Q: What does SevenNet-0+D3(BJ) (machine-learned potential) give for cubic potassium niobate (-2.25% biaxial strain in the (110) plane)?
A: The volume per atom is 12.8 A^3/atom.
Experiment gives unstrained KNbO3 (P4mm) a volume of 12.98 Å³/atom (diffraction).

Q: What does r²SCAN+D3(BJ) give for Ga$_2$CS in R3m (-2% uniaxial strain along [0001])?
A: The calculated band gap is 1.23 eV.

Task: estimate the MACE-MPA-0 (machine-learned potential) result for an atomically thin sheet of VReS4 (uniaxial Δa/a_0 = +3%, with a the shortest lattice vector).
Answer: strain energy E$_s$ 12.83 meV/atom and σ$_{2D}$ (uniaxial, tensile positive) 2.749 N/m

Q: What does PBE0@PBE give for K2WO4 in C2/m (+1.6% biaxial strain in the (001) plane, other dimensions held)?
A: The calculated band gap is 6.92 eV.

Task: estimate the r²SCAN+rVV10 result for Ru$_8$Nb$_2$TaTi in R3m.
Answer: density of states within about 0.4 eV of the Fermi energy 1.131 states/eV per atom

Task: estimate the DFT-PBE result for SnTiCaSrO$_6$ in I$\bar{4}$ (-0.5% biaxial strain in the (100) plane) (remark: doubtful).
Answer: hole effective mass m$_h$* harmonically averaged over directions 2.160 m_e

Task: estimate the DFT-PBE result for HfSi3O8 in P2/m (on the lattice of GeSi3O8).
Answer: average electron effective mass 0.82 m_e

Task: estimate the DFT-PBE result for CuAuGe$_2$ in P$\bar{3}$m1 (+1% biaxial strain in the (10-10) plane).
Answer: c 5.319 Å, crystallographic density D$_x$ 9.321 g cm⁻³, ⟨d$_{NN}$⟩ 2.586 Å, shortest Ge–neighbor distance in the first coordination shell 2.561 Å, distance from germanium to the furthest atom in its first coordination sphere 2.738 Å and out-of-plane strain normal to (10$\bar{1}$0) -1.227 %

Q: What does DFT (r2SCAN) give for Al3NP2 in P3m1 (+1.5% biaxial strain in the (0001) plane)?
A: The min. optical phonon freq. at Γ (imag. as negative) is 102.0 cm⁻¹.

Q: What does MACE-MPA-0 (machine-learned potential) give for Sc2AlN3 in P-3m1 (+3% uniaxial strain along [1-100])?
A: The volume per atom is 10.7 A^3/atom.

Task: estimate the PET-OMat-S (machine-learned potential) result for perovskite-type rubidium niobate in Amm2.
Answer: volume per atom 14.7 A^3/atom
In the lab, it shows a volume of 13.63 Å³/atom (300 K, diffraction).

Task: estimate the DFT (r2SCAN) result for Bi$_3$Sr$_5$ in P6$_3$/mcm.
Answer: density of states within about 0.4 eV of the Fermi energy 0.272 states/eV per atom

Task: estimate the DFT-PBE result for HfSi3C2Ge2 in Amm2.
Answer: density of states within about 0.2 eV of the Fermi energy 0.213 states/eV per atom

Q: What does DFT-PBEsol give for MoTi$_3$CN$_3$ in Amm2?
A: The volume per atom is 9.6 A^3/atom.

Task: estimate the DFT-PBEsol result for FeB-type titanium monosilicide in Pnma (+2% uniaxial strain along [010], other dimensions held).
Answer: density of states within about 0.2 eV of the Fermi energy 0.283 states/eV per atom

Q: What does PET-OMat-S (machine-learned potential) give for nickel oxide in R$\bar{3}$m (+3% uniaxial strain along [11-20])?
A: The strain energy E$_s$ is 5.736 meV/atom and the applied uniaxial stress (σ > 0 for tension) is 6.791 GPa.